First-principles data

When NiLi$_4$NCl$_2$ (Immm) is calculated with r2SCAN meta-GGA, the formation energy is -1.22 eV atom⁻¹. When ZrTe$_3$ (zirconium tritelluride) (P2$_1$/m) is calculated with r2SCAN+rVV10, the V/N is 29.5 Å³/atom. Measurements on ZrTe3 (P21/m) find a volume of 28.95 Å³/atom (293 K, diffraction). When Be$_3$AuSc$_3$Si$_2$ (P$\bar{6}$) is calculated with r2SCAN meta-GGA, the formation energy is -0.45 eV atom⁻¹. We ran r2SCAN meta-GGA on SrHgPb (P63/mmc) and found that its magnetic moment is 0.00 μB per atom.